Calculated properties

We ran OFR2 on TaW2MoP4 [Amm2] and found that its calculated energy gap is 0.00 eV. When orthorhombic SrCaAu2Zn [Imm2, #44] (+2% uniaxial strain along [001], other dimensions held) is calculated with r2SCAN, the calculated energy gap is 0.00 eV. We ran HSE06 on trigonal CaMg2Sb2O8 [P-3, #147] and found that its calculated energy gap is 4.15 eV. When Rb2AuCl [Fm-3m] is calculated with HSEsol, the calculated energy gap is 3.89 eV. We ran MS1 on cubic IrCuAl2 [Fm-3m, #225] and found that its calculated energy gap is 0.00 eV. We ran PBEsol+SOC on orthorhombic TiAu5 [Cmmm, #65] and found that its calculated energy gap is 0.00 eV. When cubic strontium chloride (-4.5% biaxial strain in the (001) plane, other dimensions held) is calculated with r2SCAN, the calculated energy gap is 5.82 eV. As measured, unstrained SrCl2 (Fm-3m) has a band gap of 7.5 eV. We ran HSE06 on ScNi4In [Cmmm] and found that its calculated energy gap is 0.00 eV. When Ga2CS [I-42d] (-3.6% biaxial strain in the (100) plane, other dimensions held) is calculated with HSEsol, the calculated energy gap is 2.18 eV. We ran HSE06 on monoclinic CaLuLiS3 [C2/m, #12] and found that its calculated energy gap is 2.51 eV. When In2GaAsBi2 [Imm2] is calculated with LDA, the calculated energy gap is 0.00 eV. We ran M06 on tetragonal Ga2Al3Sb5 [I-4m2, #119] and found that its calculated energy gap is 1.65 eV. When monoclinic Ga2AlTe3 [C2/m, #12] (-1.2% uniaxial strain along [010]) is calculated with r2SCAN0, the calculated energy gap is 2.82 eV. When trigonal TiSn3S6Te2 [P3m1, #156] is calculated with optB88-vdW, the calculated energy gap is 0.00 eV. When cubic magnesium silicide (+1% biaxial strain in the (110) plane) is calculated with HSE06, the calculated energy gap is 0.56 eV. As measured, unstrained Mg2Si (Fm-3m) has a band gap of 0.77 eV (extrapolated to 0 K). We ran HSE03 on tetragonal LaNiN2 [P4/mmm, #123] and found that its calculated energy gap is 0.00 eV. When monoclinic Rb2YScSe4 [P2/m, #10] is calculated with GW (G0W0@PBEsol), the calculated energy gap is 3.01 eV. We ran HSE06 on Sn2CGe [P63mc] (-3.6% biaxial strain in the (10-10) plane) and found that its calculated energy gap is 0.00 eV. When trigonal Ti3S3Se2Te [P3m1, #156] is calculated with rVV10+SOC, the calculated energy gap is 0.00 eV. When orthorhombic Mg3ZnO4 [Imm2, #44] (at 12 GPa) is calculated with WC, the calculated energy gap is 2.71 eV. When monoclinic Au3Sn6BiSb2 [C2/m, #12] (-1.5% uniaxial strain along [001]) is calculated with HISS, the calculated energy gap is 0.00 eV. We ran HISS on tetragonal BaAg2SiSe4 [I-42m, #121] (+1.5% biaxial strain in the (001) plane) and found that its calculated energy gap is 1.56 eV. In the lab, unstrained BaAg2SiSe4 (tetragonal, I-42m) shows a band gap of 1.83 eV. When SnAlSe [P4/nmm] is calculated with PBEsol, the calculated energy gap is 0.00 eV. When trigonal TlGa3Al2As6 [P3m1, #156] (on the lattice of TlGa3Al2P6) is calculated with HISS, the calculated energy gap is 1.16 eV. We ran HSE06 on orthorhombic iron tetrafluoride [Cmmm, #65] (+1.5% uniaxial strain along [100]) (remark: not the ground state) and found that its calculated energy gap is 2.69 eV. When tetragonal TaSc2Ru3 [P4/mmm, #123] (on the lattice of TaTi2Ru3) is calculated with SCAN, the calculated energy gap is 0.00 eV. We ran MS-B86bl on trigonal BaPb2Te3 [P-3m1, #164] and found that its calculated energy gap is 1.38 eV. We ran HSE06 on tetragonal WMo2Ni [I4/mmm, #139] and found that its calculated energy gap is 0.00 eV. We ran r2SCAN+SOC on YRhPt [Imma] and found that its calculated energy gap is 0.00 eV. When tetragonal FeAlGe [P4/nmm, #129] (+6.75% shear strain between [110] and [001]) is calculated with HSE06, the calculated energy gap is 0.00 eV. When Pr2Zr2O5S2 [I4/mmm] is calculated with HSE06 (remark: doubtful), the calculated energy gap is 2.97 eV. We ran HSE06 on hexagonal RhPd [P-6m2, #187] (on the lattice of PtPd) and found that its calculated energy gap is 0.00 eV.